Computed values

## LuCo4Au (space group F-43m)
MACE-MPA-0 (machine-learned potential) results
formation enthalpy: -0.19 eV per atom

## Ti₆PdPt (space group Pm-3)
r²SCAN results
crystal density: 7.673 g cm⁻³
nearest-neighbor distance averaged over all atoms: 2.573 Å
a: 5.032 Å
mean nearest-neighbour (NN) distance of platinum for a coordination number of 12: 2.808 Å
mean nearest-neighbour (NN) distance of palladium for a coordination number of 12: 2.818 Å

## D022 VPd₃, +4.5% shear strain between [100] and [001]
r²SCAN results
remark: without LO-TO splitting
highest-frequency Γ mode without LO–TO splitting: 220 cm⁻¹

## OsTeSe (space group Pmn2₁)
PBEsol results
remark: doubtful
⟨ε∞⟩: 18.62
direction-averaged lattice contribution to the thermal conductivity at 300 K: 24.39 W/m·K
directionally averaged lattice thermal conductivity at 300 K without isotope scattering: 25.99 W/m·K
polarization-averaged long-wavelength refractive index: 4.315

## ordered Ba₀.₅Sr₀.₅Cu₂O₂ (space group I-4m2)
PBEsol results
volume per atom: 15.3 Å3/atom

## ScPdSi (space group P-6m2)
HSE06 results
computed electronic band gap: 0.00 eV
observed: ScPdSi (Pnma): band gap 0 eV (a metal, no gap)

## AlGaO2Cl2 (space group Pmm2)
HSE06+D3 results
volume per atom: 15.7 Å3/atom

## CaYPd₄In₂ (space group P-6m2)
PBEsol results
DOS within ~0.2 eV of EF: 0.514 states/eV per atom
Hill-averaged shear modulus GH: 33.60 GPa
isotropic Young's modulus in the Voigt–Reuss–Hill (VRH) scheme: 89.93 GPa
single-crystal elastic constant C11: 156.0 GPa
single-crystal elastic constant C12: 86.61 GPa
single-crystal elastic constant C13: 61.16 GPa

## Ta3TiW4 (space group Cmmm)
r²SCAN results
λep: 0.591
electronic mean free path ℓ at 300 K: 5.944 nm

## MnPtF₆ (space group R-3)
PBEsol results
maximum atom-resolved spin moment: 3.915 Bohr magnetons

## orthorhombic lanthanum scandate (space group Pnma), +2.4% uniaxial strain along [010]
r2SCAN+D3(BJ)-ATM results
static k value: 30.9
observed: unstrained LaScO3 (Pnma): static permittivity 30 (298 K)

## Cu₂ThBr₆ (space group P-31m)
rVV10 results
remark: doubtful
hole effective mass (harmonic mean over directions): 1.730 m_e

## LuScSe₂BrCl (space group Pmm2)
vdW-DF results
volume per atom: 28.8 Å3/atom

## ZrAg₅ (space group Cmmm)
PBEsol results
Debye characteristic temperature from elastic data: 229.0 K

## LiAg3TiSe2S2 (space group Cmm2)
PBEsol results
formation enthalpy: -0.65 eV per atom

## In4NAs3 (space group P3m1)
GFN1-xTB (tight binding) results
remark: without LO-TO splitting
highest-frequency Γ mode without LO–TO splitting: 426 cm⁻¹